Computed values

HISS gives near-interface C_Si in SiO2/4H-SiC (polar faces) (3.2 Å into 4H-SiC from interface 1 (Si face, (0001), 4H-SiC/SiO2), site bonded to 4 C) (remark: one site in one model; one charge is only metastable; the same calculation in HSE06 missed its lab check) a +1/0 CTL referenced to the 4H-SiC VBM of -0.03 eV and a 0/-1 CTL referenced to the 4H-SiC VBM of 3.76 eV.

r²SCAN gives ZrBi (No. 63) (a is the shortest and c the longest lattice vector) a lattice constant a of 3.893 angstrom, a b lattice parameter of 10.838 angstrom and a unit-cell parameter c of 14.447 angstrom. Experiment gives ZrBi (Cmcm) a = 3.858, b = 10.77, c = 14.325 Å (293 K, diffraction, on the paper's own axes).

rev-vdW-DF2 gives the reaction TiF2* → TiF* + F* on Si/Ti-terminated Ti5Si3(0001) (remark: this method puts whole depositions too far uphill; the program warned about an electronic state) a reaction energy with each species adsorbed separately of -0.31 eV.

r²SCAN + T-matrix and Boltzmann transport predicts that chromium at the silicon position in 3C-silicon carbide (+2 charge state, 1 × 10²⁰ defects per cm³, at 300 K within the relaxation time approximation, excluding scattering by free carriers) (remark: this method missed its lab check on dopants that give free carriers; the defect's scattering is probably a little low; may not be converged in the phonon mesh) has a ν at 50% cumulative κ_L of 3.1 THz and a phonon mean free path at 50% cumulative thermal conductivity of 1000 nm.

HSE06-D3(BJ)//r²SCAN+rVV10 gives the etch step (*O)SiF3 + HCl(g) → *OH + SiClF3(g) (HCl breaking the last Si-O back bond; once the site has reacted with 2 HF) on α-cristobalite SiO2(101) with 4.9 F per nm² (1.63 nm² cell) (remark: r2SCAN+rVV10 missed its lab check on barriers) an activation energy E_a with respect to the adsorbed reactant state of 1.35 eV, a barrier height relative to the separated reactants of 1.08 eV, an energy barrier for the back reaction from the adsorbed product complex of 1.04 eV and an overall activation barrier including desorption (largest uphill energy difference from any state to a later one) of 1.35 eV.

LAK ΔSCF on r²SCAN geometries predicts that an O atom (neighbours Ga at 1.86 Å (which has 4 O), Zn at 1.93 Å (4 O), In at 2.28 Å (5 O), In at 2.63 Å (4 O); 2.73 Å from the defect) at an O vacancy (charge 0; the missing O was bonded to 2 In and 2 Zn; nearest metals In at 1.8 Å, In at 2.2 Å, Zn at 2.4 Å, Zn at 3.0 Å and Zn at 3.4 Å) in amorphous 1:1:4 indium-gallium-zinc oxide (remark: not checked against measurements; a learned potential made the glass; it may ionize in a larger cell) has an O 1s XPS binding energy shift vs. the mean over O atoms in the defect-free film of 0.31 eV.

r²SCAN predicts that an O atom (bonded to 1 In and 2 Ga; 3.08 Å from the defect) at interstitial H (charge +1; as a hydroxyl; nearest metals Ga at 2.4 Å, Zn at 2.8 Å, In at 2.8 Å, In at 3.4 Å and In at 3.5 Å) in amorphous 2:3:1 indium-gallium-zinc oxide (remark: such values missed their lab check; a learned potential made the glass) has a nuclear quadrupole coupling constant C_Q of ¹⁷O of 4.89 MHz and an EFG asymmetry parameter η of 0.11.

rev-vdW-DF2 gives the decomposition of TiCl4* into TiCl3* and Cl* over Si/Ti-terminated TiSi2(131) in the C54 phase (lattice constants ordered a < b < c) (remark: the saddle has no imaginary mode on a rigid slab; it probably has a faster way to split) a Ti-Cl bond length in the transition state (breaking bond) of 3.65 angstrom, a net atomic Bader charges summed over the adsorbate in the transition state of -0.89 e and a ΔE_ZPE‡ for the forward reaction of 0.00 eV.

r²SCAN predicts that vacancy-mediated molybdenum diffusion in tantalum (No. 229) (Ta-site substitutional–vacancy pair, vacancy also on the Ta site) has a Bader charge on Mo at the saddle point of -0.50 e, a transition-state molybdenum magnetic moment of 0.0 μB, a V_rel (saddle point) of -9.4 Å^3 and a minimum Mo-Ta distance at the transition state of 2.72 angstrom.

LAK with a full core hole on r²SCAN geometries gives an O atom (neighbours Zn at 2.08 Å (which has 4 O), In at 2.18 Å (6 O), In at 2.19 Å (5 O), In at 2.27 Å (5 O)) in low-density a-InGaZnO4 model with ρ = 4.75 g·cm⁻³ (melt-quench model no. 3, without defects, 1 eV smearing, energy calibration from the experimental ZnO peak position) (remark: not checked against measurements; a learned potential made the glass) a σ_peak (O K-edge absorption, 1st of 2 peaks) of 1.15 Mb and a σ_abs at O K-edge peak 2 of 2 of 0.65 Mb.

rev-vdW-DF2 with HSE06 band edges gives tantalum at an interstitial site in tungsten trioxide (No. 14) (using elemental reference phases for the atomic chemical potentials) (remark: a lower state may be missing; an unsure finite-size correction; not checked against measurements) a ΔH_f (E_F = E_VBM + E_g/2) of -9.05 eV and a stable charge state q at midgap E_F of 5 e.

optB88-vdW//r²SCAN+rVV10 predicts that the reaction HCOOH → CHO2* + H* on amorphous Al2O3 with 7.2 OH per nm² (1.11 nm² cell) (remark: not checked against measurements; one patch of a glass that a learned potential made; the slab has a lower form) has a ΔE_rxn (separated reactants → adsorbed products) of -1.36 eV.

r²SCAN gives a silicon vacancy in zirconium disilicide (No. 63) (remark: this method missed its lab check on diffusion in compounds) a c-axis diffusion activation energy Q, E_f + E_m, stoichiometric composition at 300 °C of 1.47 eV.

r²SCAN+rVV10 gives an In DB (neighbors: 2 P, 1 O) near the Al2O3/InP(001) interface (In-terminated InP) (0.5 Å into the InP from interface 1, the upper cation-terminated (001) face of InP against Al2O3, total charge 0, reaction: In• + H2 → In-H + H) (remark: one path at one site in one model; the released atom ends up bonded, not free; not checked against measurements) a forward activation energy of 1.18 eV.

ωB97X-D3(BJ) gives the product complex for the gas-phase silylation reaction ZrF4 + Si2H6 → Zr(SiH3)F3 + SiH3F (total electron spin 0) a Si–F distance (bond formed in the reaction) of 1.65 angstrom and a Si-F Mayer bond order (bond formed by the reaction) of 0.85.

harmonic transition-state theory on rev-vdW-DF2 gives the step in which adsorbed RhCl(PF3)2 and adsorbed AlI3 react to give adsorbed Rh(PF3)2 and adsorbed AlClI3 on Al/Rh-terminated RhAl(110) (remark: this method missed its lab check on barriers; only an estimate, as no saddle converged; further bonds break past the saddle) a log10 of the forward rate coefficient in s⁻¹ per surface site at 200 °C, for unit coverages of the reactants of 8.9, a log10 of the forward rate coefficient in s⁻¹ per surface site at 300 °C, for unit coverages of the reactants of 9.5, a log10 of the forward rate coefficient in s⁻¹ per surface site at 400 °C, for unit coverages of the reactants of 9.9 and a log10 k_b (s⁻¹ per site, unit coverages) at 300 °C of 5.9.

RPBE//rev-vdW-DF2 gives POF3_ads on molybdenum (110) (remark: the same calculation in rev-vdW-DF2 missed its lab check on binding energies) an adsorption free energy in the harmonic approximation at 200 °C and 10 Pa of 0.50 eV, an adsorption free energy in the harmonic approximation at 300 °C and 10 Pa of 0.75 eV and an adsorption free energy in the harmonic approximation at 400 °C and 10 Pa of 0.99 eV.

rev-vdW-DF2//r²SCAN+rVV10 predicts that the reaction [C2H3O2]* + HfCp2Me2 → Me* + [C2H3O2]Hf(C5H5)2Me (HfCp2Me2 = bis(cyclopentadienyl)dimethylhafnium) at a full inhibitor layer of acetic acid (bound by AcOH + NH2* → C2H3O2* + NH3; 4.3 per nm²) on a-Si3N4 with 4.3 NH2/nm² and 4.3 NH/nm² (lateral cell area: 1.16 nm²) (remark: not checked against measurements; from a constrained structure, not a true saddle; its edge-sharing tetrahedra may be unusually reactive; one patch of a glass that a learned potential made; other bonds change too; the slab has a lower form; the true top may be higher) has a TS energy relative to separated reactants of 1.75 eV and a reaction barrier from the adsorbed state of 2.50 eV.

r²SCAN-D4/SMD//B3LYP-D4 gives the aqueous oxidation of the Si-Si bond of SiF-Si under the dimer of a nine-atom cage cut from Si(100) and capped with H (a cluster model of silicon) by HO2⁻ (3 further explicit waters, etchant at 1 mol/L, multistep oxidation) (remark: this method missed its lab check; the change with temperature is unreliable) a log10 of the per-bond transition state theory rate in s⁻¹ at 80 °C in 1 M etchant of 7.9.

r²SCAN gives vacancy-mediated yttrium diffusion on the gallium sublattice in zinc-blende gallium arsenide (path: the lowest for long-range travel, charge -3) (remark: this method missed its lab check) a lowest eigenvalue of the saddle-point elastic dipole tensor relative to the orientation-averaged ground state (positive for lattice expansion) of -6.5 eV, an intermediate principal value of the saddle-point elastic dipole tensor relative to the orientation-averaged ground state (positive = expansive) of 3.1 eV and a max. principal value of the migration dipole tensor, transition state minus orientational average of the ground state (> 0 for expansion) of 4.8 eV.

BEEF-vdW on rescaled rev-vdW-DF2 geometries gives one W atom replacing one Al atom 4.0 Å under the Al-terminated (110) face of Al3Ti (remark: the same calculation in rev-vdW-DF2 missed its lab check on pure metals) a W-for-Al substitution energy vs. solid tungsten and aluminum of 1.11 eV.

r²SCAN predicts that Zr-substituted wurtzite AlN (cation-site fraction 6.25%) with compensating cation vacancies (cation-site fraction 2.08%) ((0001) thin film under +3% biaxial strain, one quasirandom Al44Zr3N48 supercell, monodomain state) (remark: not checked against measurements) has a 33 component of the piezoelectric stress tensor e of 2.68 C m⁻², a 31 component of the piezoelectric stress tensor e of -0.43 C m⁻², a 15 component of the piezoelectric stress tensor e of -0.07 C m⁻² and a clamped-film piezoelectric coefficient e31,f of -1.65 C m⁻².

RPBE//rev-vdW-DF2 gives the reaction SiI4* → SiI3* + I* on Si-terminated tetragonal MoSi2(112) (remark: the saddle is mainly another motion than the bond's breaking) an E_TS − E(gas-phase reactant) of -0.11 eV.

r²SCAN predicts that a Zn atom (bonded to 4 O; 2.28 Å from the defect) at interstitial H (charge -1; as a hydroxyl; nearest metals Zn at 2.3 Å, Ga at 2.4 Å, Ga at 2.4 Å, In at 2.8 Å and In at 3.2 Å) in amorphous In-Ga-Zn oxide (In:Ga:Zn = 1:3:2) (remark: not checked against measurements; a learned potential made the glass; metals trap two of the electrons, and in HSE06 such forms are almost never as stable as charge +1; includes a lasting rearrangement of the glass; without the cell's charged background, about 0.2 eV higher per unit of positive charge; with the core hole its sign may differ) has an initial-state Zn 1s core-level binding energy shift relative to the Zn average in the defect-free film of 0.18 eV and an initial-state chemical shift of the Zn 1s XPS binding energy from the same atom's defect-free value of 0.43 eV.

r²SCAN+rVV10 predicts that a surface Si atom (bonded to 3 Co and 3 Si, and to O of the adsorbate; 0.1 Å below the adsorbate-free surface's top heavy atom) beside intact adsorbed acetic acid on adsorbate-free CoSi2(111) cut to expose an intact Si-Co-Si sandwich layer (coverage = 0.91/nm2) (remark: at best metastable, as a reacted form is lower) has a shortest Si–Co bond of 2.26 angstrom, a d_max(Si–Co) of 2.28 angstrom, a shortest Si–Si bond length of 2.56 angstrom, a longest Si–Si bond length of 2.59 angstrom and an interatomic distance of the Si-O bond (substrate to adsorbate) of 1.81 angstrom.

binary-encounter-Bethe (BEB) theory on Hartree-Fock orbitals with an ωB97M-V threshold predicts that gaseous SiH2(NiPr2) (name: (diisopropylamido)dihydridosilicon) (remark: not checked against measurements) has an electron-impact TICS at 8 eV of 0.259 Å², an electron-impact TICS at 10 eV of 0.671 Å², an electron-impact TICS at 12 eV of 1.17 Å², an electron-impact TICS at 15 eV of 2.85 Å², an electron-impact TICS at 20 eV of 7.56 Å² and an electron-impact TICS at 30 eV of 14.7 Å².

r²SCAN-D4//ωB97X-D3(BJ) predicts that the gas-phase dissociative electron attachment e⁻ + Zr(NH2)(NMe2) → Zr(NMe2) + NH2⁻ (remark: not checked against measurements; a ground state's spin is unsure) has a thermochemical threshold at 0 K of 3.78 eV.

r²SCAN + Boltzmann transport with a constant mean free path predicts that Mg3Au (No. 165) (r2SCAN-relaxed structure) (remark: not checked against measurements) has a relative resistivity change in a transverse magnetic field (orbital effect, averaged over three axes, B times mean free path of 100 T nm) of 8.7 %, a relative resistivity change in a transverse magnetic field (orbital effect, averaged over three axes, B times mean free path of 1000 T nm) of 110 %, a longitudinal orbital MR ratio [ρ(B) − ρ(0)]/ρ(0) at Bℓ = 100 T nm, three-axis mean of 4.8 % and a longitudinal orbital MR ratio [ρ(B) − ρ(0)]/ρ(0) at Bℓ = 1000 T nm, three-axis mean of 40 %.

r²SCAN predicts that an O atom (bonded to 4 In; 2.79 Å from the defect) at interstitial H (charge +1; as a hydroxyl; nearest metals In at 2.6 Å, In at 2.7 Å, In at 2.7 Å, In at 2.8 Å and In at 3.0 Å) in a-InZnO (In:Zn = 5:1) (remark: such values missed their lab check; a learned potential made the glass) has a nuclear quadrupole coupling constant C_Q of ¹⁷O of -1.27 MHz and an EFG asymmetry parameter η of 0.83.

r²SCAN+rVV10 with PBEsol's Born charges and ε∞ gives NaCl-type MgO ((111) film biaxially strained by -2%, R-3m structure, pseudo-cubic cell with a ≤ b ≤ c, single domain, clamped at constant strain, 0 K) (remark: not checked against measurements; r2SCAN+rVV10 misses the rise in permittivity seen in real (Be,Mg)O films) an out-of-plane dielectric constant between fields of ±1 MV/cm of 8.65, a P_ind normal to the film (E = 1 MV/cm) of 0.68 μC/cm2 and an out-of-plane energy storage density at 1 MV/cm of 0.34 J/cm³.

CCSD(T)//ωB97X-D3(BJ) gives the gas-phase ligand exchange B(CH3)3 + AlCl3 → BCl(CH3)2 + Al(CH3)Cl2 (remark: not checked against measurements; the saddle lies below the separated products) an enthalpy of activation at 298 K (singlet pathway, from separated reactants) of 26.2 kJ mol⁻¹.

RPBE-D3//r²SCAN+rVV10 predicts that CF4 adsorbed on OH-terminated amorphous HfO2 (6.7 OH nm⁻²) (undissociated, 0.84 molecules/nm²) (remark: not checked against measurements; one small patch, and a learned potential made the glass) has an E_ads (negative for stable adsorption) of -0.17 eV.